{"compound": "CaB3C3", "space_group": "R3m", "system": "Ce substituting for Ca, 1 in 4", "method": "DFT (r2SCAN)", "ΔE_sub [eV]": -1.21}
{"compound": "rutile-type RuO₂", "system": "neutral C in an interstitial position, supercell size: 24 atoms, chemical potential limit: Ru-rich", "method": "DFT (PBEsol)", "formation energy [eV]": 3.36}
{"compound": "MoPtSe₃Te", "space_group": "P3m1, No. 156", "system": "As on the Te site, substitution level 1/4", "method": "r2SCAN+rVV10", "DOS within ~0.4 eV of EF [states/eV per atom]": 0.463}
{"compound": "GeBi₂Te₄", "space_group": "R3m, No. 160", "method": "DFT (r2SCAN)", "remark": "doubtful: it includes the strain energy of another functional's geometry", "formation energy [eV per atom]": -0.17, "experimental value": "GeBi2Te4 (R-3m): formation enthalpy = -149.8 kJ/mol (powder, 298 K, EMF of concentration cells)"}
{"compound": "LiMgPdHg intermetallic", "space_group": "F4̄3m, No. 216", "system": "(110) facet, slab thickness = 6.9 Å", "method": "DFT (PBEsol)", "DOS within ~0.2 eV of EF [states/eV per atom]": 0.503}
{"compound": "Zn₃MgGe₂Si₂N₈", "space_group": "P1, No. 1", "method": "PET-OMat-S (machine-learned potential)", "Voigt–Reuss–Hill shear modulus [GPa]": 101.7, "Young's modulus (Voigt–Reuss–Hill average) [GPa]": 254.7, "highest zone-center phonon frequency of the computed cell [cm-1]": 872.8, "enthalpy of mixing ΔH_mix from the P21 end members Zn₂GeSiN₄ and Mg₂GeSiN₄ [meV atom⁻¹]": -2.212, "Poisson's ratio (Voigt–Reuss–Hill average)": 0.252, "longitudinal wave speed cL in a polycrystal [km/s]": 7.880}
{"compound": "niobium molybdenum silicide (NbMoSi₄)", "space_group": "Cmmm, No. 65", "system": "(100) facet, slab thickness = 4.6 Å", "method": "PET-MAD-S 1.6 (machine-learned potential)", "surface energy γ [J/m2]": 2.03}
{"compound": "indium aluminum sulfide (InAlS₃)", "space_group": "R3c, No. 161", "method": "PET-OMat-S+D3(BJ) (machine-learned potential)", "Voigt–Reuss–Hill shear modulus [GPa]": 33.67, "Young's modulus (Voigt–Reuss–Hill average) [GPa]": 89.39, "C11 [GPa]": 148.2, "C12 [GPa]": 72.19, "C13 [GPa]": 57.23, "C33 [GPa]": 116.5}